Simulation summary

crystal; space group; system; functional; remark; result; experiment
Ti2Nb3VN6; Cm; -; PBEsol; -; "density of states within about 0.4 eV of the Fermi level 0.475 states/eV per atom; largest spin moment on one atom 0.000 μB"; -
MnP-type iron(III) phosphide; -; ε_biax = +1.5% in the (001) plane; PET-OMat-S (machine-learned potential); -; volume 12 Å³ per atom; unstrained FeP (Pnma): volume 11.80 Å³/atom (diffraction)
LuY2O4Cl; P4/mmm, No. 123; at 3 GPa; SevenNet-l3i5 (machine-learned potential); -; volume 16 Å³ per atom; -
TaWS8; P422, No. 89; -; LDA; -; volume 18 Å³ per atom; -
Ni6GaSn; P-6m2, No. 187; ε_biax = +3.6% in the (0001) plane; LDA; -; volume 12 Å³ per atom; -
PdAu3Sn; P3m1, No. 156; -; r2SCAN; -; theoretical band gap 0.0 eV; -
SbGa3N2AsP; Cm, No. 8; -; PBE; -; volume 18 Å³ per atom; -
FeB; Pnma; -0.5% uniaxial strain along [001]; MACE-MPA-0 (machine-learned potential); -; volume 8 Å³ per atom; unstrained FeB (Pnma): volume 8.23 Å³/atom (300 K, diffraction)
InGa3As2Sb2; Cmm2; +1% biaxial strain in the (001) plane; SevenNet-0 (machine-learned potential); -; volume 29 Å³ per atom; -
Al3N2As; P3m1, No. 156; in the unit cell of Al3N2P; LDA+SOC; -; density of states within about 0.2 eV of the Fermi level 0.172 states/eV per atom; -
W4S3Se5; P3m1; -; GFN1-xTB (tight binding); -; theoretical band gap 1.2 eV; -
ordered Hf0.25Zr0.75C; Pm-3m, No. 221; uniaxial [111] strain of -1%; r2SCAN; -; "density of states within about 0.2 eV of the Fermi level 0.106 states/eV per atom; energy relative to the unstrained cell 1.685 meV/atom; uniaxial stress, positive in tension -4.130 GPa"; -
LuNi4As2; P42/mnm; -; PBE; -; volume 14 Å³ per atom; -
InAlPSb; R3m, No. 160; ε_biax = -1% in the (0001) plane; LDA; -; lowest optical phonon at the zone centre (negative if imaginary) 51.39 cm⁻¹; -
CuPt-ordered GaP0.5As0.5; R3m, No. 160; -; PBE; -; energy of formation -0.4 eV per atom; -
KScTi2O6; Amm2, No. 38; -; r2SCAN; doubtful: it includes the strain energy of another functional's geometry; energy of formation -3.2 eV per atom; -